Calculated properties

[PBE+D3(BJ)] Na₂Cd₃Te₄ (P-43m, cubic), at 1 GPa: atomic volume = 32.1 Å^3/atom
[r²SCAN] Sr2BiFeO6 (Fm-3m) (remark: not the ground state): K0 = 149 GPa
[PBEsol] ordered Sn₀.₅Si₀.₅O₂ (P2₁, monoclinic), +1% biaxial strain in the (010) plane (remark: doubtful): hole effective mass mh* harmonically averaged over directions = 4.629 m_e
[PW91] ordered Ge₁.₅Si₁.₅N₄ (Cc, monoclinic): calculated bandgap = 3.11 eV
[HSE06@PBE] sillimanite (Al2SiO5) (Pnma), +1.6% biaxial strain in the (100) plane, other dimensions held: calculated bandgap = 6.79 eV [experiment: unstrained Al2SiO5 (Pnma): band gap = 9.1 eV (single crystal, XPS valence edge plus core-level electron energy loss onset)]
[PBEsol] HfZrSi2O8 (I-4m2): atomic volume = 10.8 Å^3/atom
[r²SCAN] ordered Hf₀.₂₅Zr₀.₂₅Ti₀.₅O₂ (C2/m, monoclinic), +0.5% biaxial strain in the (100) plane: me* = 1.00 m_e
[GW (G0W0@PBE)] ordered Na₂S₀.₅Se₀.₅ (P4/mmm, tetragonal), +2% biaxial strain in the (001) plane: calculated bandgap = 3.79 eV
[HSE06@PBE] rutile SnO₂ (P4₂/mnm, tetragonal): calculated bandgap = 2.72 eV [experiment: band gap = 3.5 eV (approximate)]
[PBEsol] Co₄B₃ (C2/c, monoclinic), at 7.5 GPa: magnetic moment per atom = 0.11 μB per atom
[PET-OMat-S (machine-learned potential)] AgPd₂Au (Cmmm, orthorhombic): formation energy = -0.03 eV atom⁻¹
[rev-vdW-DF2] ZrTi₃NbN₅ (I4mm, tetragonal): mean density of states in a window of roughly ±0.2 eV centred on EF = 0.388 states/eV per atom
[MACE-MPA-0 (machine-learned potential)] Fe₁₃Mn₃ (P4/mmm, tetragonal), -0.75% biaxial strain in the (001) plane: atomic volume = 11.4 Å^3/atom
[r²SCAN] Pb2ZnCl6 (I4/mmm): atomic volume = 24.1 Å^3/atom
[PBE] hexagonal perovskite CsMgCl₃, -0.5% biaxial strain in the (0001) plane: calculated direct gap Eg,dir = 5.138 eV [experiment: unstrained CsMgCl3 (P63/mmc): band gap = 8.5 eV]
[PBE] Li₁₆Ta₂N₈O (R-3, rhombohedral): calculated direct gap Eg,dir = 3.502 eV
[rSCAN] ScVSe2Te2 (P-6m2), +2% biaxial strain in the (0001) plane: calculated bandgap = 0.00 eV
[GLLB-SC] ordered WS₁.₅Se₀.₅, ultrathin sheet: me* = 0.35 m_e
[PBE] TiMoN₂ (P3m1, trigonal) (remark: doubtful: it includes the strain energy of another functional's geometry): formation energy = -0.76 eV atom⁻¹
[PBEsol] WReS₄, ultrathin sheet: calculated bandgap = 0.00 eV
[PBE] ordered MoS₀.₅Se₁.₅ (P-3m1, trigonal), P-3m1 order with 5% unlike pairs (remark: doubtful: it includes the strain energy of another functional's geometry): formation energy = -0.71 eV atom⁻¹
[PBE] MoSSe, ultrathin sheet, -0.8% uniaxial strain in its plane, at right angles to a shortest lattice vector (remark: doubtful): electron affinity χ = 4.44 eV
[r²SCAN] In₆PAs₅ (Pm, monoclinic): formation energy = -0.39 eV atom⁻¹
[HSE06@PBE] hexagonal GeSb₄Te₇, +2% biaxial strain in the (0001) plane, other dimensions held (remark: doubtful: the step to a band edge, which was taken from another method's bands, may not hold here): calculated bandgap = 0.26 eV [experiment: GeSb4Te7 (amorphous): optical gap = 0.5 eV (film, optical transmission)]
[PBEsol] HfTa₂Mo₂C₅ (C2/m, monoclinic): mean density of states in a window of roughly ±0.2 eV centred on EF = 0.300 states/eV per atom
[PET-MAD-S 1.6+D3(BJ) (machine-learned potential)] YIn2N3 (P-3m1): second-order elastic constant C44 = 86.52 GPa, Poisson's ratio (Hill) = 0.257, polycrystalline longitudinal elastic wave velocity vl = 6.329 km/s, vt (polycrystal) = 3.621 km/s, Debye temperature ΘD from the average sound velocity = 509.1 K
[PBEsol] SrHfCu₈Ge₂ (Cmmm, orthorhombic), -2.4% biaxial strain in the (010) plane, other dimensions held: mean density of states in a window of roughly ±0.4 eV centred on EF = 0.407 states/eV per atom, mean in-plane stress (negative in compression) = -8.239 GPa
[PBE] ordered Ge₀.₂₅Sn₀.₇₅ (P-4m2, tetragonal): shear modulus (VRH average) = 22.48 GPa, Young's modulus (Voigt–Reuss–Hill average) = 56.87 GPa, second-order elastic constant C11 = 72.54 GPa, second-order elastic constant C12 = 18.89 GPa, second-order elastic constant C13 = 29.37 GPa, second-order elastic constant C33 = 62.23 GPa
[PBE] Ca₂BiNbO₆ (Amm2, orthorhombic) (remark: doubtful): hole effective mass mh* harmonically averaged over directions = 2.022 m_e
[GFN1-xTB (tight binding)] Mo₃NbSe₈ (Pmm2, orthorhombic): softest optical mode frequency at q = 0 (negative if unstable) = 11.99 cm⁻¹
[PBE] Ir₂B₃ (C2/m, monoclinic), -0.75% uniaxial strain along [001]: mean density of states in a window of roughly ±0.2 eV centred on EF = 0.310 states/eV per atom
[PBE+D3(BJ)] Ag₂Ga (P-62m, hexagonal), at 6 GPa (remark: doubtful): electronic density of states at the Fermi level N(EF) = 0.320 states/eV per atom